DFT results

1. Hg4As5P3 (space group P1): AM05 formation energy referenced to the Pna21 phases of HgP2 and HgAs2 24.98 meV per atom
2. SiGeSb (space group P-3m1): DFT (r2SCAN) D(E) averaged from about 0.2 eV below to about 0.2 eV above EF 0.013 states/eV per atom
3. MoNbSeTe3 (space group P3m1): PBEsol+DMFT largest paramagnetic-state d-shell local moment at long times 0.300 μB, instantaneous d-shell moment (maximum over sites) 1.787 μB, ratio of the quasiparticle effective mass to the band mass 1.188
4. rock-salt tantalum carbide, +4.5% uniaxial strain along [110]: DFT (r2SCAN) (remark: doubtful) bulk resistivity at room temperature 25 μΩ cm [experiment: unstrained TaC (Fm-3m): resistivity 25 μΩ cm (295 K, handbook value)]